DFT results

Crystal	Symmetry	Case	Method	Remark	Result	observed
Ta2GaCl6	C2/m	-	r2SCAN+rVV10	-	length of lattice vector a 12.77 Å; b-axis lattice constant 3.321 Å; lattice parameter c 10.55 Å; D_calc 5.144 g/cm^3; ⟨d_NN⟩ 2.554 Å; lattice parameter β (conventional cell) 111.7 deg	-
Sn5STe4	Imm2	+3% biaxial strain in the (100) plane, other dimensions held	HSE06 hybrid DFT	-	calculated smallest valence-to-conduction band gap at the same k-point 0.678 eV	-
K2Ga2As3	P21/c	uniaxial [100] strain of +2.25%	AM05	-	m_e* 0.16 m_e	-
Ba4Sn3Ge9	Cm	-1.6% uniaxial strain along [001]	DFT (PBEsol)	-	calculated energy gap 0.00 eV	-
MnFeGe	P63/mmc	at 9 GPa	PBEsol+SOC	-	magnetization M 0.88 μB/atom	-
NiAu2	Cmcm	-	r2SCAN meta-GGA	doubtful: two programs disagree under PBEsol	E − E(I4/mmm ordering) 35.09 meV atom⁻¹	-
CrRh2S4	Fd-3m	-	DFT-LDA	-	average DOS within approximately ±0.4 eV of the Fermi level 0.639 states/eV per atom; maximum local spin moment 3.089 μB	-
ordered CGe0.25Si1.75	P3m1	-	DFT (PBEsol)	-	average DOS within approximately ±0.4 eV of the Fermi level 0.264 states/eV per atom	-
WPd2Pt	I4/mmm	(001) biaxial strain, ε = +1.5%	PBEsol+DMFT	-	maximum dynamically screened moment of a d shell in the paramagnetic state 0.011 μB; largest instantaneous d-shell magnetic moment 0.794 μB; quasiparticle mass enhancement factor m*/m_b 1.011	-
CuAsTe	Pbcn	on the lattice of CuAsSe	DFT (PBEsol)	-	average DOS within approximately ±0.4 eV of the Fermi level 0.265 states/eV per atom	-
Ca2Si3O8	C2/m	(001) biaxial strain, ε = +0.5%	HSE06 hybrid DFT	-	calculated energy gap 6.28 eV	-
TlYbSe2	P63/mmc	-	TASK	4f levels left out	calculated smallest valence-to-conduction band gap at the same k-point 3.573 eV	-
Hf2ZrNi4Ge2Si2	Immm	-	PET-OMat-S (machine-learned potential)	-	heat of formation -0.80 eV/atom	-
Ne	Im-3m	-	PET-MAD-S 1.6+D3(BJ) (machine-learned potential)	-	atomic volume 17.0 A^3/atom	-
SrSnTeO6	P312	-	r2SCAN meta-GGA	-	Debye characteristic temperature from elastic data 407.0 K	-
Sn2SiSSe5	P3m1	-	revTPSS	doubtful: it includes the strain energy of another functional's geometry	heat of formation -0.36 eV/atom	-
LaAg5Se4	C2/m	+1.6% biaxial strain in the (100) plane	DFT (PBEsol)	-	atomic volume 23.6 A^3/atom	-
Y3Co3Ge	Cmcm	-	DFT (PBEsol)	-	Debye characteristic temperature from elastic data 274.8 K	-
Na2Sn2O5	C2/m	-	r2SCAN meta-GGA	-	m_e* 0.33 m_e	-
Pt5Cu7	Cmmm	-	HSE12s	-	average DOS within approximately ±0.4 eV of the Fermi level 0.432 states/eV per atom	-
Al7Sb5As2	R3m	-	LAK	-	calculated smallest valence-to-conduction band gap at the same k-point 1.071 eV	-
Nb2MoNi	Fm-3m	-	r2SCAN meta-GGA	-	D_calc 9.044 g/cm^3; ⟨d_NN⟩ 2.728 Å; length of lattice vector a 6.300 Å; average distance from the Nb site to its 8 nearest neighbors 2.728 Å	-
ZnSbAs	P3m1	-	MS0	-	calculated energy gap 0.00 eV	-
VMnGa	I4mm	-	MACE-MPA-0 (machine-learned potential)	-	lowest zone-center optical phonon frequency (negative if imaginary) 133.0 1/cm	-
ordered Sn0.75Ge0.25	I-42d	-	AM05	-	calculated energy gap 0.00 eV	-
FeCl2	P21	-	r2SCAN+rVV10	not the ground state	magnetization M 0.00 μB/atom	FeCl2 (R-3m): saturation moment per atom 1.467 μB (single crystal, in a saturating field, 4.2 K, saturation magnetisation above the metamagnetic transition)
cubic BaNbO3	-	-	SevenNet-l3i5 (machine-learned potential)	-	heat of formation -2.76 eV/atom	-
Sc3GaAl3N7	R3m	-	PET-MAD-S 1.6 (machine-learned potential)	-	bulk modulus B 225 GPa	-
CrZn	Pm-3m	-	r2SCAN meta-GGA	-	calculated energy gap 0.00 eV	-
BaSrCa2As2O	I4mm	-	r2SCAN meta-GGA	-	heat of formation -1.98 eV/atom	-
rutile SnO2	-	-	HSE06 hybrid DFT	-	calculated smallest valence-to-conduction band gap at the same k-point 2.927 eV	band gap 3.6 eV (300 K, optical)
C10F4N4S4	P21/c	-	PET-MAD-S 1.6+D3(BJ) (machine-learned potential)	-	heat of formation -0.23 eV/atom	-